Calculated properties

| Formula | Space group | Case | Theory | Remark | Result | experiment |
|---|---|---|---|---|---|---|
| tetragonal Ta₃VS₁₀ | P4mm | P = 4 GPa | revPBE | doubtful | maximum atom-resolved spin moment 0.334 Bohr magnetons | - |
| monoclinic Li₄BaEu₂Pb₈ | C2/m | - | PBE+U | - | maximum atom-resolved spin moment 6.760 Bohr magnetons | - |
| trigonal copper gallium oxide | P3m1 | P = 4 GPa | RPBE+D3 | doubtful: the run may have ended in a false, metastable or unconverged electronic or spin state | maximum atom-resolved spin moment 0.002 Bohr magnetons | - |
| rhombohedral EuCd | R3̄m | - | DFT-LDA | - | maximum atom-resolved spin moment 6.838 Bohr magnetons | - |
| DyGaO3 | R3c | - | HSE06 hybrid DFT | - | maximum atom-resolved spin moment 4.933 Bohr magnetons | - |
| tetragonal RbMnSb | P4/nmm | (001) biaxial strain, ε = -1.5% | DFT (PBEsol) | - | maximum atom-resolved spin moment 3.731 Bohr magnetons; ΔE vs. the undeformed cell 1.898 meV/atom; mean in-plane stress σ_∥ (positive = tensile) -0.665 GPa | unstrained RbMnSb (P4/nmm): ordered moment 4.22 μB (powder, for Mn, 9.9 K, neutron diffraction) |
| hexagonal Ag₈VO₆ | P6₃cm | - | PBE+U | - | maximum atom-resolved spin moment 0.000 Bohr magnetons | - |
| CdCo2SnO6 | R3 | on the lattice of CdTi2SnO6 | PBEsol+U | - | maximum atom-resolved spin moment 2.770 Bohr magnetons | - |
| monoclinic VPtS₂Se₂ | Pm | - | PBE+D3(BJ) | - | maximum atom-resolved spin moment 1.054 Bohr magnetons | - |
| grattarolaite (Fe3PO7) | R3m | -2.4% biaxial strain in the (0001) plane | DFT (PBE) | not the ground state | maximum atom-resolved spin moment 3.996 Bohr magnetons; ΔE vs. the undeformed cell 7.034 meV/atom; mean in-plane stress σ_∥ (positive = tensile) -3.472 GPa | unstrained Fe3PO7 (rhombohedral, non-centrosymmetric, R3m): ordered moment 4.3 μB (powder, for Fe) |
| hexagonal KNiN₃O₉ | P6̄c2 | - | r2SCAN meta-GGA | - | maximum atom-resolved spin moment 1.660 Bohr magnetons | - |
| Ca2MnGeO5 | Cm | - | r2SCAN meta-GGA | - | maximum atom-resolved spin moment 4.530 Bohr magnetons | - |
| orthorhombic Ti₂TaVSe₈ | Cmm2 | - | DFT (PBEsol) | doubtful | maximum atom-resolved spin moment 1.182 Bohr magnetons | - |
| hexagonal Mn₃Ge | P6₃/mmc | - | DFT (PBEsol) | - | maximum atom-resolved spin moment 1.518 Bohr magnetons | ordered moment 2.5 μB (for Mn, roughly, at 100 K, by neutron diffraction, on a powder) |
| orthorhombic GeTi₂VO₈ | Cmm2 | - | DFT (PBE) | - | maximum atom-resolved spin moment 0.884 Bohr magnetons | - |
| CsCoTe2O8 | C2/m | - | PBE+U | - | maximum atom-resolved spin moment 3.100 Bohr magnetons | - |